Simulation summary

triclinic GaNbSbO5 in P-1 was studied in r²SCAN+rVV10, where its volume equals 13 Å³ per atom. tetragonal LaZnO2 (lanthanum zinc oxide) in P4mm was studied in r2SCAN, where its volume equals 15 Å³ per atom. monoclinic IrTaNbO7 (iridium tantalum niobium oxide) in P2_1/c was studied in r²SCAN+rVV10, where its volume equals 11 Å³ per atom. Within r²SCAN+U, TiO in Pm-3m (no spin) is found to have a volume of 11 Å³ per atom. Experimentally, TiO (Fm-3m) has a volume of 9.11 Å³/atom (diffraction).